First-principles data

We ran DFT (PBEsol) on a Fe3Co2(010) slab (Fmmm) (3.9 Å thick film) (remark: doubtful) and found that its electronic DOS in a window of about ±0.2 eV centered on the Fermi energy is 1.016 states/eV per atom.

When a 2D sheet of FeI2 (ferrous iodide) (P-3m1) (number of layers: 1) is calculated with rVV10, the cleaving energy is 0.30 J m⁻².

When a rhombohedral germanium monotelluride(11-20) slab (10.4 Å thick film) is calculated with DFT (PBEsol), the average nearest-neighbor distance ⟨d_NN⟩ is 2.720 angstrom, the film thickness t from the outermost nuclear positions is 8.227 angstrom and the closest atom–atom distance is 2.631 angstrom.

We ran rev-vdW-DF2 on Cr3CoS4Br4 (Amm2) and found that its maximum atom-resolved spin moment is 2.818 μ_B.

We ran DFT-LDA on the (001) face of BiSeCl (bismuth selenochloride) (Pnma) (15.6 Å thick film) and found that its valence band maximum below the vacuum level is 6.26 eV.

We ran mBJ on ordered Ga0.2Al0.8Sb (Cm) and found that its theoretical largest energy gap near the Fermi level is 1.554 eV and its theoretical energy gap between occupied and unoccupied states is 1.554 eV. When Ga0.2Al0.8Sb (alloy, F-43m) is measured, the band gap is 1.49 eV (300 K, cast ingot, p-type 8.6e17 to 2.8e18 cm-3, optical).

We ran r2SCAN meta-GGA on ordered Sc0.5In0.5N (Cm) and found that its formation enthalpy is -1.06 eV/atom.

We ran DFT (PBE) on LiSr4Mg (I422) and found that its electronic DOS in a window of about ±0.4 eV centered on the Fermi energy is 1.005 states/eV per atom.

When an ordered In0.5Al0.5As0.5Sb0.5(11-20) slab (P3m1) (6.5 Å thick film) is calculated with HSEsol, the valence band maximum below the vacuum level is 5.50 eV.

When an ordered GaP0.25As0.75(010) slab (Cm) (6.0 Å thick film) is calculated with PET-OMAD-S+D3(BJ) (machine-learned potential), the surface energy per unit area is 1.00 J m⁻².

We ran HSE06 hybrid DFT on gallium at the silicon position in β-silicon carbide (1-in-27 replacement) (remark: doubtful) and found that its total magnetic moment per cell is 0.250 μ_B and its maximum atom-resolved spin moment is 0.023 μ_B.

We ran DFT (PBE) on a 2D sheet of MoReS4 (Pmma) (2-layer-thick film) and found that its work function φ is 4.43 eV.

We ran HSE06@PBE on baddeleyite (zirconium dioxide) and found that its theoretical smallest direct gap is 5.601 eV. When it is measured, the smallest direct gap is 5.3 eV (monoclinic, electron energy loss spectroscopy).

When the (110) surface of MgZnTe2 (Pmc21) (3.9 Å film) is calculated with DFT (PBE), the average nearest-neighbor distance ⟨d_NN⟩ is 2.643 angstrom, the film thickness t from the outermost nuclear positions is 2.007 angstrom and the closest atom–atom distance is 2.607 angstrom.

We ran PET-OMAD-S (machine-learned potential) on antimony at the tin position (site 2 of 2) in ordered Si0.5Ge0.25Sn0.25 (P3m1) (1-in-8 replacement) and found that its energy of substitution is 0.31 eV.

When a sheet of CoNiBr4 (C2/m) (2 layers) is calculated with DFT (PBE), the work function φ is 5.58 eV.